Computed values

| formula | symmetry | system | theory | result | experimental value |
|---|---|---|---|---|---|
| h-MgO | P63/mmc | - | HSE06 | calculated energy gap 5.1 eV | MgO (rock salt, Fm-3m): band gap = 7.83 eV |
| rhombohedral ordered Hg0.8Mg0.2S | R3m | - | PET-MAD-S 1.6 (machine-learned potential) | lowest ω_opt(Γ) (< 0 if imaginary) 18.25 cm⁻¹; lattice thermal conductivity at 300 K, averaged over x, y and z 1.195 W/mK; in-plane (⊥ c) lattice thermal conductivity at 300 K 1.495 W/mK; κ_ph ∥ c at 300 K 0.595 W/mK; isotopically pure lattice thermal conductivity κ_pure at 300 K, averaged over x, y and z 1.211 W/mK | - |
| VNb5N6 | R32 | - | r2SCAN | DOS within ~0.4 eV of E_F 0.141 states/eV per atom | - |
| trigonal Ti6O | P-31m | +1% uniaxial strain along [11-20] | PBEsol | average volume per atom 15 Å^3/atom | unstrained Ti6O (P-31m): volume = 15.43 Å³/atom (diffraction) |
| Ba6SiGeO2 | Imm2 | at 2 GPa | HSE06 | average volume per atom 29 Å^3/atom | - |
| tetragonal Ni5Ag | P4/mmm | - | PBEsol | DOS within ~0.2 eV of E_F 1.504 states/eV per atom; DOS spin polarization near E_F -75.52 %; maximum site-projected spin moment 0.675 Bohr magnetons | - |
| orthorhombic ordered In0.4Ga0.2Al0.4Sb | Imm2 | - | PET-MAD-S 1.6+D3(BJ) (machine-learned potential) | Debye temperature derived from elastic moduli 225.8 K | - |
| gamma′-Ni3Al | Pm-3m | +2% uniaxial strain along [001], other dimensions held | vdW-DF2 | DOS within ~0.2 eV of E_F 0.969 states/eV per atom; average Fermi velocity 2.291 10⁵ m/s; DOS spin polarization near E_F -45.80 %; maximum site-projected spin moment 0.251 Bohr magnetons; strain energy per atom 2.825 meV/atom; uniaxial stress σ (positive in tension) 3.792 GPa | unstrained Ni3Al (cubic Cu3Au type (L1_2), Pm-3m): ordered moment = 0.075 μB (for Ni, magnetisation) |